DFT results

According to r2SCAN+rVV10, zinc silicon phosphide (#156) has a mean atomic volume of 19.0 Å³/atom.

According to AM05, B2 nickel monoaluminide has a density of electronic states g(E) within roughly 0.2 eV on either side of the Fermi level of 0.411 states/eV per atom and a mean Fermi velocity ⟨v_F⟩ of 7.384 10⁵ m/s.

According to PBEsol, Ru2BiTiO6 (#146) has a density of 7.993 g/cc, an average nearest-neighbor distance of 2.008 Å, a lattice parameter a of 5.132 Å, a unit-cell edge length c of 15.16 Å and a Ru-site bond length averaged over the 6 nearest neighbours of 2.078 Å.

According to MACE-MPA-0 (machine-learned potential), Au2In5Sb7 (#160) has a Hill shear modulus of 8.63 GPa, a Young's modulus E in the Hill approximation of 24.25 GPa, an elastic constant C11 of 68.90 GPa, an elastic constant C12 of 35.03 GPa, an elastic constant C13 of 27.56 GPa and an elastic constant C33 of 64.41 GPa.

At the MACE-MPA-0 (machine-learned potential) level, TiZr2SiO8 (#119) shows a Hill shear modulus of 71.30 GPa, a Young's modulus E in the Hill approximation of 190.6 GPa, an elastic constant C11 of 332.6 GPa, an elastic constant C12 of 71.87 GPa, an elastic constant C13 of 137.6 GPa and an elastic constant C33 of 424.1 GPa.

Measurements on BAs (F-43m) find a volume of 13.63 Å³/atom (diffraction). At the LAK level, cubic BAs (F-43m) shows a mean atomic volume of 14.1 Å³/atom.

At the PBEsol level, GaCuSTe (#160) (+1% uniaxial strain along [0001]) (remark: doubtful) shows a shortest S–neighbor distance in the first coordination shell of 2.219 Å.

At the MACE-MPA-0 (machine-learned potential) level, V3NbO8 (#8) shows a mean atomic volume of 12.7 Å³/atom.